At the DFT (r2SCAN) level, KBa4Sb3O (I4/mcm) shows a lattice constant a of 8.905 Å, a lattice constant c of 16.68 Å, a volumetric mass density of 4.869 g/cm^3, an average nearest-neighbour interatomic distance of 2.869 Å, a min. K–1NN distance of 3.577 Å and a distance from potassium to the furthest atom in its first coordination sphere of 3.577 Å. Experimentally, it has a = 8.824, c = 16.594 Å.